Simulation summary

[optB88-vdW] sursassite (Mn2Al3Si3O11(OH)3): elastic stiffness c33 = 269 GPa, elastic stiffness c44 = 58.5 GPa, elastic stiffness c66 = 86.7 GPa
[r2SCAN] zabuyelite (Li2CO3) (space group C2/c): a = 8.325 Å, lattice constant c = 6.156 Å, interaxial angle β = 114.19 degrees [lab value: a = 8.345, b = 4.975, c = 6.16 Å (4 K, neutron powder diffraction, on the paper's own axes)]
[vdW-DF-cx] C15 ZrZn2: mean atomic volume = 16.2 Å3/atom [lab value: volume = 16.86 Å³/atom (diffraction)]
[r2SCAN+D3] BaFeF4 (space group Cmc2_1): Fe spin moment = 3.36 Bohr magnetons [lab value: ordered moment = 4.2 μB (for Fe)]
[r2SCAN0] KPb2Cl5 (space group P2_1/c) (remark: it relaxed far from the starting structure): NAC-corrected ω_max at Γ = 233 cm-1
[rev-vdW-DF2] AlB2-type TaB2 (space group P6/mmm): effective isotropic shear modulus μ = 197 GPa, isotropic Young's modulus = 487 GPa, aggregate Poisson's ratio = 0.237, elastic stiffness c11 = 600 GPa, elastic stiffness c12 = 142 GPa, elastic stiffness c13 = 215 GPa [lab value: shear modulus = 228 GPa (powder), Young's modulus = 550 GPa]
[rVV10] B2 YRh (space group Pm-3m): Rh spin moment = 0.00 Bohr magnetons
[DD-RSH-CAM with spin-orbit coupling] ZnIn2Te4 (space group I-4), on the r2SCAN+rVV10 structure: calculated band gap = 1.67 eV [lab value: band gap = 1.4 eV (roughly, a direct gap, at an unstated temperature, by optical absorption)]
[vdW-DF3-opt2] RbBi2 (space group Fd-3m): formation energy per atom = -0.38 eV atom⁻¹
[PBE0] CaB6 (space group Pm-3m): a = 4.134 Å [lab value: a = 4.145 Å (cubic)]
[r2SCAN+U] orthorhombic YbFeO3: Yb spin moment = 0.93 Bohr magnetons, Fe spin moment = 3.94 Bohr magnetons
[AM05] alpha-Li2IrO3 (space group C2/m): a = 5.299 Å, b-axis length = 8.406 Å, lattice constant c = 5.161 Å, interaxial angle β = 110.44 degrees [lab value: a = 5.17, b = 8.937, c = 5.123 Å (powder XRD, on the paper's own axes)]
[vdW-DF-cx] chalcopyrite CuGaSe2 (space group I-42d): mean atomic volume = 21.8 Å3/atom [lab value: volume = 21.76 Å³/atom (293 K, diffraction)]
[r2SCAN+rVV10] Ni (space group Fm-3m): mean atomic volume = 10.4 Å3/atom [lab value: volume = 10.94 Å³/atom (diffraction)]
[PBE0] D022 VAl3: a = 3.729 Å, lattice constant c = 8.244 Å [lab value: a = 3.78, c = 8.321 Å (D022)]
[HSE06] wurtzite BeO (space group P63mc): calculated band gap = 9.58 eV [lab value: band gap = 10.6 eV (wurtzite)]
[optB86b-vdW] orthorhombic Cr7C3: mean atomic volume = 9.2 Å3/atom [lab value: volume = 9.63 Å³/atom (diffraction)]
[vdW-DF2] Fe2As (space group P4/nmm) (remark: in its own antiferromagnetic order): total magnetic moment per atom = 0.00 μ_B/atom
[LAK] KV4O10 (space group Cmcm): a = 3.651 Å, b-axis length = 11.568 Å, lattice constant c = 18.989 Å [lab value: a = 3.678, b = 11.612, c = 18.633 Å (diffraction, on the paper's own axes)]
[revPBE] Tb3Fe5O12 (space group Ia-3d) (remark: 4f moments left out): total magnetic moment per atom = 0.25 μ_B/atom [lab value: saturation moment per atom = 0.91 μB (garnet)]
[r2SCANh, Reuss's bound, as under hydrostatic pressure] portlandite (Ca(OH)2): B_0 = 32 GPa [lab value: bulk modulus = 32.2 GPa (single crystal, Brillouin scattering)]
[PBE+D3] ScCu2 (space group I4/mmm): formation energy per atom = -0.26 eV atom⁻¹
[r2SCAN0] KGaSnSe4 (space group I222): mean atomic volume = 31.7 Å3/atom
[HSE06] LiH (space group Fm-3m): elastic stiffness c33 = 87.1 GPa, elastic stiffness c44 = 51.2 GPa, elastic stiffness c66 = 51.2 GPa [lab value: C44 = 45.9 GPa (single crystal, 298 K, 7Li isotope, adiabatic)]